Calculated properties

PBEsol+D3(BJ) gives stannous oxide (SnO) (space group Pmn21) (remark: doubtful: it relaxed to a cell whose proportions differ from the given one's by over 8%) a V/N of 16.3 Å3/atom. Experiment gives SnO (P4/nmm) a volume of 17.46 Å³/atom (diffraction).